First-principles data

1. wurtzite-derived zinc silicon nitride: r²SCAN hole effective mass in the heaviest direction 4.42 m₀, separation ΔE between the top valence band and the next lower band at the hole band edge 0.00 eV, minimum interband spacing to the next-higher band over near-edge electron states 2.01 eV, closest approach in energy of the top valence band to the next lower band around the VBM 0.00 eV
2. NaCaIBr₂ in C2/m, No. 12: r2SCAN+rVV10 hole effective mass in the heaviest direction 22.86 m₀, separation ΔE between the top valence band and the next lower band at the hole band edge 0.10 eV, minimum interband spacing to the next-higher band over near-edge electron states 0.39 eV, closest approach in energy of the top valence band to the next lower band around the VBM 0.00 eV, splitting between the spin-up and spin-down conduction band minima 0.00 eV, energy separation between the VBM and the opposite-spin valence band edge 0.00 eV
3. α-tin monoxide in P4/nmm, No. 129: r²SCAN hole effective mass in the heaviest direction 2.28 m₀, separation ΔE between the top valence band and the next lower band at the hole band edge 3.00 eV, minimum interband spacing to the next-higher band over near-edge electron states 0.00 eV, closest approach in energy of the top valence band to the next lower band around the VBM 3.00 eV, average intralayer effective mass of electrons at the r²SCAN level 0.22 m₀
4. half-Heusler YNiBi in F-43m: r2SCAN+rVV10 hole effective mass in the heaviest direction 0.28 m₀, separation ΔE between the top valence band and the next lower band at the hole band edge 0.00 eV, minimum interband spacing to the next-higher band over near-edge electron states 2.07 eV, closest approach in energy of the top valence band to the next lower band around the VBM 0.00 eV, max(⟨m_e*⟩, ⟨m_h*⟩) 0.62 m₀, electron–hole directional contrast 1.0 [experimental value: hole mass 0.4 m_e (powder, 300 K, density-of-states mass from Seebeck and Hall data)]
5. Zn2P2Se6 in R-3: r²SCAN (remark: or more) hole effective mass in the heaviest direction 50 m₀
6. beta-lead(II) oxide in Pbcm, No. 57: r²SCAN hole effective mass in the heaviest direction 7.76 m₀, separation ΔE between the top valence band and the next lower band at the hole band edge 0.25 eV, minimum interband spacing to the next-higher band over near-edge electron states 0.00 eV, closest approach in energy of the top valence band to the next lower band around the VBM 0.09 eV
7. monoclinic lithium zirconate in C2/c, No. 15: r2SCAN+rVV10 hole effective mass in the heaviest direction 2.95 m₀, separation ΔE between the top valence band and the next lower band at the hole band edge 0.12 eV, minimum interband spacing to the next-higher band over near-edge electron states 1.14 eV, closest approach in energy of the top valence band to the next lower band around the VBM 0.06 eV, splitting between the spin-up and spin-down conduction band minima 0.00 eV, energy separation between the VBM and the opposite-spin valence band edge 0.00 eV
8. Sr₃PbO₄ in R3m, No. 160: r²SCAN hole effective mass in the heaviest direction 0.392 m₀, separation ΔE between the top valence band and the next lower band at the hole band edge 2.54 eV
9. InAlSi₂Te₆ in R3, No. 146: r2SCAN+rVV10 hole effective mass in the heaviest direction 1.65 m₀, separation ΔE between the top valence band and the next lower band at the hole band edge 0.40 eV, minimum interband spacing to the next-higher band over near-edge electron states 0.60 eV, closest approach in energy of the top valence band to the next lower band around the VBM 0.00 eV, electron Fermi surface complexity factor 7.9
10. Bi₂Br₃Cl₃ in R32, No. 155: r2SCAN+rVV10 hole effective mass in the heaviest direction 0.42 m₀, separation ΔE between the top valence band and the next lower band at the hole band edge 0.72 eV, minimum interband spacing to the next-higher band over near-edge electron states 0.59 eV, closest approach in energy of the top valence band to the next lower band around the VBM 0.62 eV, max(⟨m_e*⟩, ⟨m_h*⟩) 0.51 m₀, ratio of the larger to the smaller of the average electron and hole effective masses 1.21
11. TlIn₃I₄ in Pm, No. 6: r2SCAN+rVV10 hole effective mass in the heaviest direction 0.90 m₀, separation ΔE between the top valence band and the next lower band at the hole band edge 0.66 eV, minimum interband spacing to the next-higher band over near-edge electron states 0.78 eV, closest approach in energy of the top valence band to the next lower band around the VBM 0.43 eV
12. Na4CuAgSb2 in C2/m: r2SCAN+rVV10 hole effective mass in the heaviest direction 1.22 m₀, separation ΔE between the top valence band and the next lower band at the hole band edge 0.50 eV, minimum interband spacing to the next-higher band over near-edge electron states 0.08 eV, closest approach in energy of the top valence band to the next lower band around the VBM 0.19 eV, maximum electron or hole effective mass over all directions 1.22 m₀